CeAuGe (P63mc): calculated and measured properties

Lattice constant a
- calculated, GGA-PBEsol: 4.401 Å
- lab: 4.457 Å (NdPdSb type)
- lab: 4.46 Å (diffraction)
- lab: 4.457 Å (15 K, neutron powder diffraction)

Volume
- calculated, r²SCAN: 23.2 Å³/atom
- calculated, GGA-PBEsol: 21.75 Å³/atom
- calculated, MACE-MPA-0 (machine-learned potential): 22.74 Å³/atom
- calculated, PET-OMat-S (machine-learned potential): 22.97 Å³/atom
- lab: 22.79 Å³/atom (diffraction)

Lattice constant c
- calculated, GGA-PBEsol: 7.78 Å
- lab: 7.852 Å (15 K, neutron powder diffraction)
- lab: 7.936 Å (diffraction)